First-principles data

With PBEsol, we obtain for brownmillerite In2Ba2O5 (-2% uniaxial strain along [100]) a theoretical smallest direct gap of 1.065 eV. Experiment gives In2Ba2O5 (Ima2) an optical gap of 2.94 eV (at an unstated temperature, by diffuse reflectance spectroscopy, on a polycrystal).
With GW (G₀W₀@PBE), we obtain for ZrAl2CaO6 (space group P4/mmm) (on the lattice of SrAl2ZrO6) a theoretical smallest direct gap of 3.914 eV.
Calculations on cubic SrTiO3 (space group Pm-3m) (at 3 GPa) with PBEsol0 yield a theoretical smallest direct gap of 4.339 eV. When SrTiO3 (cubic perovskite, Pm-3m) at ambient pressure is measured, the smallest direct gap is 3.75 eV.
Calculations on YAlO3 (space group R-3c) (+3% biaxial strain in the (0001) plane, other dimensions held) with HSE06@PBE yield a theoretical smallest direct gap of 6.524 eV.
Calculations on Ga2Cd3O6 (space group R3m) with LAK (remark: doubtful: the gap is so narrow that the bands may be crossed or inverted) yield a theoretical smallest direct gap of 0.100 eV.
With AM05, we obtain for Ga3AlPAs3 (space group Amm2) (+1.6% uniaxial strain along [010]) a theoretical smallest direct gap of 0.554 eV.
With HSE03, we obtain for Y3In5N8 (space group Cmm2) a theoretical smallest direct gap of 1.927 eV.
With mBJ, we obtain for ordered In0.5Ga0.5As (space group P3m1) a theoretical smallest direct gap of 0.590 eV. Measurements on In0.5Ga0.5As (alloy, F-43m) find a band gap of 0.81 eV.
Calculations on 1T-HfS2 (space group P-3m1) (+2.25% shear strain between [1-100] and [11-20]) with optB88-vdW yield a theoretical smallest direct gap of 1.901 eV.
Calculations on rock-salt AgBr with GW (G₀W₀@LDA) yield a theoretical smallest direct gap of 3.728 eV. Experiment gives AgBr (phase not stated) a smallest direct gap of 4.44 eV (4.2 K, exciton peak plus binding energy, optical absorption).
With rev-vdW-DF2, we obtain for SnTiS3Se (space group P3m1) (+2.4% biaxial strain in the (0001) plane, other dimensions held) (remark: doubtful: the gap is so narrow that the bands may be crossed or inverted) a theoretical smallest direct gap of 0.321 eV.
Calculations on W2MoO9 (space group Cmmm) (+3% uniaxial strain along [001]) with PBE yield a theoretical smallest direct gap of 0.441 eV.
With PBE, we obtain for NbVLi2O6 (space group R-3) a theoretical smallest direct gap of 1.352 eV.
With LDA, we obtain for Zn3SnSe3Te (space group Pm) a theoretical smallest direct gap of 1.265 eV.
With LAK, we obtain for Mg3SiSe (space group P3m1) a theoretical smallest direct gap of 1.065 eV.
With PBE0@PBE, we obtain for CdGa2O4 (space group I-4) (at 4 GPa) a theoretical smallest direct gap of 4.179 eV. Experiment gives CdGa2O4 (Fd-3m) at ambient pressure a band gap of 3.5 eV (powder, diffuse reflectance).